Formula, Space group, System, Theory, Remark, Result, experiment
CaBr2Cl2, P-1, -, GGA-PBEsol, -, polycrystalline longitudinal elastic wave velocity vl 2.561 km s⁻¹; polycrystalline transverse sound velocity 1.361 km s⁻¹; θD from elastic constants 147.8 K, -
K2SeSO8, P1, -, r²SCAN, doubtful: two programs disagree under PBEsol, cell parameter along the b axis 5.769 Å, -
Mg2Zn3S2Te3, R3m, -, r²SCAN, -, V/N 26.4 A^3/atom, -
AgTlTe2, C2/m, -, GAM, doubtful: this method may have relaxed the cell to another structure than the given one, V/N 34.1 A^3/atom, AgTlTe2 (I-4m2): volume = 29.23 Å³/atom (diffraction)
Ga2Te2BrI, Cm, in the Al2Te2BrI lattice, rVV10, without LO-TO splitting, ω_max(Γ) 258 cm⁻¹, -
ZrSeTe, C2/m, +1.6% [100] uniaxial strain, r2SCAN+rVV10, -, V/N 28.9 A^3/atom, -
La4N2Te3, C2/c, on the lattice of La4N2Se3, HSE, -, calculated minimum direct energy gap 1.681 eV, -
intermetallic Ru6ZnGaSn4, P6/mmm, -, optB86b-vdW, -, net magnetic moment μ 0.20 μB/atom, -
magnesium lead tin sulfide MgPb2Sn2S5, Imm2, in the MgPb2Sn2Se5 lattice, MACE-MPA-0 (machine-learned potential), "doubtful: the cells may differ in a second way, such as a distortion that only some of them made, so their differences needn't come from the stated change; without LO-TO splitting", ω_max(Γ) 264 cm⁻¹, -
Hf2Ta2CN2, Imm2, -, BEEF-vdW, -, V/N 12.9 A^3/atom, -
PtTiGa, P63/mmc, -, r²SCAN, -, V/N 15.3 A^3/atom, -
In4PAsSb2, R3m, -, rev-vdW-DF2, doubtful: it includes the strain energy of another functional's geometry, formation energy per atom -0.10 eV atom⁻¹, -
Pb2SiGe2, Cm, -, GGA-PBEsol, -, N(E) within ~0.2 eV of EF 0.178 states/eV per atom; G_VRH 21.22 GPa; Hill Young's modulus EH 55.37 GPa; νH 0.304; polycrystalline longitudinal elastic wave velocity vl 3.318 km s⁻¹; polycrystalline transverse sound velocity 1.759 km s⁻¹, -
ordered Sc0.75In0.25N, I4/mmm, at a pressure of 4.5 GPa, DD-RSH-CAM, -, calculated VBM–CBM gap 1.66 eV, -
lanthanum nickel borocarbide, I4/mmm, -, MACE-MPA-0 (machine-learned potential), -, formation energy per atom -0.47 eV atom⁻¹, -
intermetallic MgHfPdIn, F-43m, -, r²SCAN, doubtful, average Fermi velocity 6.254 10⁵ m/s, -
B2 ruthenium monosilicide, -, -, SOGGA11, -, N(E) within ~0.4 eV of EF 0.159 states/eV per atom, -
PdNiSn4, P4/mmm, -, HSE, -, V/N 21.3 A^3/atom, -
lead cadmium iodide Pb2CdI6, P-31m, (0001) plane strained biaxially by -0.75%, DFT-LDA, without LO-TO splitting, ω_max(Γ) 130 cm⁻¹, -
intermetallic SrHg2Mg2, I4/mmm, -, HSE12s, -, lowest Γ-point phonon frequency excluding acoustic modes (imaginary reported as negative) 48.82 cm⁻¹, -
intermetallic MnGaAl, P42/mmc, -, PBEsol+SOC, -, N(E) within ~0.2 eV of EF 0.488 states/eV per atom; max. atomic spin moment ms 1.440 μB; highest atom-resolved orbital moment mL in absolute value 0.014 μB, -
Al3AsTe2, C2/m, -, HSE, -, calculated VBM–CBM gap 0.00 eV, -
AlB2PAs2, Imm2, at a pressure of 10 GPa, r²SCAN, without LO-TO splitting, ω_max(Γ) 773 cm⁻¹, -
gallium(II) sulfide, R-3m, -, r2SCAN+D3(BJ), -, Tr(κL)/3 at 300 K 23.06 W/(m K); κ_lat ⊥ c at 300 K 33.41 W/(m K); average lattice thermal conductivity of the isotopically pure crystal at 300 K 24.32 W/(m K), "GaS (P63/mmc): thermal conductivity = 10 W/(m K) (single crystal, in the basal plane, 295 K, steady-state heat flow)"
BaZnOTe, P3m1, -, r²SCAN, -, formation energy per atom -1.83 eV atom⁻¹, -
bismuth rhodium fluoride BiRhF6, R-3, -, SevenNet-0 (machine-learned potential), -, formation energy per atom -1.94 eV atom⁻¹, -
intermetallic CaIrCu, Imma, -, GGA-PBEsol, -, V/N 16.7 A^3/atom, -
intermetallic TiAg2, P6/mmm, -, PET-OMAD-S (machine-learned potential), without LO-TO splitting, ω_max(Γ) 199 cm⁻¹, -
Hf2SnS2Se4, P3m1, (0001) plane strained biaxially by +3%, PET-OMAD-S+D3(BJ) (machine-learned potential), -, V/N 23.1 A^3/atom, -
rhodium copper silicide Rh2CuSi, Fm-3m, -, r²SCAN, -, N(E) within ~0.2 eV of EF 0.356 states/eV per atom; average Fermi velocity 5.637 10⁵ m/s, -
Ir2CoNi, C2/m, "+1.5% uniaxial strain along [100], other dimensions held", N12, -, N(E) within ~0.2 eV of EF 1.494 states/eV per atom; average Fermi velocity 3.020 10⁵ m/s; spin polarization near EF -10.96 %; max. atomic spin moment ms 1.397 μB; energy difference ΔE with respect to the unstrained lattice 3.745 meV atom⁻¹; uniaxial stress σ (positive in tension) 6.659 GPa, -
lead aluminum niobium oxide Pb2AlNbO6, P4/mmm, -, GGA-PBEsol, -, V/N 12.1 A^3/atom, -